Calculated properties

Ni5MgB2 (Immm, #71)
functional: DFT-r2SCAN
volume per atom: 10.4 Å³/atom

AlPtMn (P63/mmc, #194)
functional: DFT-r2SCAN
volume per atom: 14.9 Å³/atom

Sn3Ca6SrN2 (Cmmm, #65)
functional: DFT-r2SCAN
volume per atom: 24.8 Å³/atom

Sc4PTe3 (Cmmm, #65)
functional: DFT-r2SCAN
volume per atom: 23.8 Å³/atom

Mg5Y4Sr (P4/mmm, #123)
functional: DFT-r2SCAN
volume per atom: 29.3 Å³/atom

In2RhZr (I4/mmm, #139)
functional: DFT-r2SCAN
volume per atom: 19.6 Å³/atom

Nb6C3N (R3, #146)
functional: DFT-r2SCAN
volume per atom: 12.9 Å³/atom

C16H23N3O6 (P1)
functional: r2SCAN+rVV10
volume per atom: 8.4 Å³/atom
observed: volume = 8.83 Å³/atom (120 K, diffraction)